{"compound": "zinc-blende ZnS", "system": "uniaxial strain ∥ [001]: +0.8%", "expt.": "unstrained ZnS (zinc blende, F-43m): band gap 3.68 eV (direct, bulk)", "method": "PBE0@PBE", "calculated bandgap energy [eV]": 3.88}
{"compound": "Mn₂Fe₂CoNi₃", "space_group": "P4mm", "method": "DFT-PBE", "remark": "doubtful", "magnetization M [μB/atom]": 0.08}
{"compound": "TiIrSi₂", "space_group": "P4/mmm", "method": "DFT-PBE", "DOS within ~0.2 eV of EF [states/eV per atom]": 0.531, "avg. Fermi velocity vF [10⁵ m/s]": 4.226}
{"compound": "MgIrAs₂", "space_group": "R3m", "method": "DFT (LDA)", "DOS within ~0.2 eV of EF [states/eV per atom]": 0.510, "avg. Fermi velocity vF [10⁵ m/s]": 5.195}
{"compound": "PbSnI6", "system": "sheet", "method": "GLLB-SC", "average electron effective mass [m0]": 1.23}
{"compound": "cubic perovskite cesium lead chloride", "system": "+0.8% equibiaxial strain in (111)", "method": "DFT-PBEsol", "calculated direct gap Eg,dir [eV]": 1.798}
{"compound": "rock-salt HfN", "space_group": "Fm-3m", "expt.": "bulk modulus 306 GPa (rock salt)", "method": "DFT-r2SCAN", "incompressibility [GPa]": 292}
{"compound": "HfZr₂SiO₈", "space_group": "Pm", "method": "DFT-PBE", "remark": "doubtful: it includes the strain energy of another functional's geometry", "heat of formation [eV atom⁻¹]": -3.09}
{"compound": "wurtzite InAs", "space_group": "P63mc", "expt.": "InAs (F-43m): volume 27.79 Å³/atom (diffraction)", "method": "PW91", "atomic volume [Å3/atom]": 29.6}
{"compound": "niobium pentoxide", "space_group": "Pbam", "system": "+1% [010] uniaxial strain, lateral dimensions fixed", "method": "CHGNet 0.3.0 (machine-learned potential)", "remark": "doubtful: it relaxed to a cell whose proportions differ from the given one's by over 8%", "strain-induced change in total energy [meV/atom]": 0.154, "applied uniaxial stress (σ > 0 for tension) [GPa]": 0.299}
{"compound": "potassium lutetium sulfide", "space_group": "R3̄m", "system": "at a pressure of 0.5 GPa", "expt.": "KLuS2 (R-3m) at ambient pressure: highest zone-centre phonon 287 cm⁻¹ (single crystal, 300 K, Raman)", "method": "MACE-MPA-0 (machine-learned potential)", "remark": "without LO-TO splitting", "highest optical phonon frequency at Γ [cm-1]": 275}
{"compound": "cobalt monosilicide", "space_group": "Fm3̄m", "method": "DFT (LDA)", "DOS within ~0.2 eV of EF [states/eV per atom]": 0.717}
{"compound": "BaAl₂SnO₆", "space_group": "R32", "method": "DFT (LDA)", "calculated direct gap Eg,dir [eV]": 0.290}
{"compound": "BiAsSTe₂", "space_group": "R3m", "method": "PBE+D3(BJ)", "atomic volume [Å3/atom]": 26.9}
{"compound": "trigonal Te", "space_group": "P3121", "system": "+1.5% biaxial strain in the (10-10) plane", "expt.": "unstrained Te (hexagonal (trigonal symmetry), P3121): a = 4.45, c = 5.91 Å, density 6.24 g/cm³ (298 K)", "method": "DFT-PBE", "c-axis lattice parameter [Å]": 6.046, "ρ [g cm⁻³]": 5.966, "mean nearest-neighbour distance [Å]": 2.890, "distance from tellurium to the closest atom in its first coordination shell [Å]": 2.890, "d_max from Te to its first coordination shell [Å]": 2.900, "strain along the (101̄0) plane normal [%]": -1.673}
{"compound": "GeSn₃Si₂N₈", "space_group": "C2", "method": "DFT-PBEsol", "cell length a [Å]": 9.760, "b-axis length [Å]": 7.140, "c-axis lattice parameter [Å]": 6.799, "ρ [g cm⁻³]": 5.755, "mean nearest-neighbour distance [Å]": 1.816, "lattice parameter β (conventional cell) [degrees]": 133.3}
{"compound": "Al₃PAs₂", "space_group": "Imm2", "method": "B3LYP", "calculated direct gap Eg,dir [eV]": 3.101}
{"compound": "rutile tin dioxide", "expt.": "volume 11.91 Å³/atom (diffraction)", "method": "PW91", "atomic volume [Å3/atom]": 12.5}
{"compound": "α-bismuth monoiodide", "space_group": "C2/m", "system": "initial space group C2/m, form 2", "expt.": "band gap 0.17 eV (roughly, a direct gap, at 80 K, by angle-resolved photoemission, on a single crystal)", "method": "HSE06@PBE", "calculated direct gap Eg,dir [eV]": 0.920}
{"compound": "GeSnO₄", "space_group": "P321", "method": "rev-vdW-DF2", "remark": "doubtful: it includes the strain energy of another functional's geometry", "heat of formation [eV atom⁻¹]": -1.45}
{"compound": "Ba₃ZrSn₂O₉", "space_group": "P4/mmm", "method": "rigid-ion Morse (force field)", "incompressibility [GPa]": 163}
{"compound": "VAlO₃", "space_group": "R32", "system": "+1.5% equibiaxial strain in (0001)", "method": "DFT-PBEsol", "cell length a [Å]": 4.992, "c-axis lattice parameter [Å]": 13.02, "ρ [g cm⁻³]": 4.465, "mean nearest-neighbour distance [Å]": 1.930, "distance from vanadium to the closest atom in its first coordination shell [Å]": 1.973, "d_max from V to its first coordination shell [Å]": 2.071}
{"compound": "Rb₂WCl₆", "space_group": "Fm3̄m", "expt.": "volume 27.42 Å³/atom (293 K, diffraction)", "method": "rev-vdW-DF2", "atomic volume [Å3/atom]": 26.3}
{"compound": "WC-type vanadium nitride", "system": "uniaxial strain ∥ [11̄00]: +1%", "expt.": "unstrained VN (Fm-3m): volume 8.82 Å³/atom (293 K, diffraction)", "method": "GFN1-xTB (tight binding)", "atomic volume [Å3/atom]": 7.9}
{"compound": "GaAl₂SbAs₂", "space_group": "I4̄m2", "method": "SevenNet-l3i5 (machine-learned potential)", "Voigt–Reuss–Hill shear modulus [GPa]": 26.81, "modulus of elasticity (Hill average) [GPa]": 69.85, "C11 [GPa]": 96.53, "C12 [GPa]": 33.35, "C13 [GPa]": 46.22, "C33 [GPa]": 85.91}
{"compound": "CaCo₂Ge₂", "space_group": "I4/mmm", "system": "with the lattice vectors of CaPd₂Ge₂", "method": "revPBE", "calculated bandgap energy [eV]": 0.00}
{"compound": "SnGeSeTe", "space_group": "R3m", "system": "+1% equibiaxial strain in (112̄0), other strain components zero", "method": "DFT (LDA)", "remark": "doubtful", "average electron effective mass [m0]": 0.37}
{"compound": "CoNiSi₄", "space_group": "C2/m", "system": "uniaxial strain ∥ [001]: +3%", "method": "GFN1-xTB (tight binding)", "atomic volume [Å3/atom]": 14.3}
{"compound": "h-boron nitride", "system": "shear strain of +5.4% between the [11̄00] and [112̄0] directions", "expt.": "BN (hexagonal (layered), P63/mmc): smallest direct gap 6.42 eV (film, 300 K, photocurrent excitation spectroscopy)", "method": "rev-vdW-DF2", "calculated direct gap Eg,dir [eV]": 3.481}
{"compound": "HfZr", "space_group": "Cmmm", "system": "at a pressure of 1.5 GPa", "method": "RPBE", "atomic volume [Å3/atom]": 22.8}
{"compound": "titanium nitride", "system": "uniaxial strain ∥ [001]: +2%", "method": "DFT-PBE", "remark": "doubtful: it includes the strain energy of another functional's geometry", "strain-induced change in total energy [meV/atom]": 0.109}
{"compound": "FeSi-type RuSi", "space_group": "P213", "method": "MACE-MPA-0 (machine-learned potential)", "minimum optical phonon frequency ω_min at the Γ point (imaginary modes negative) [cm-1]": 120.1}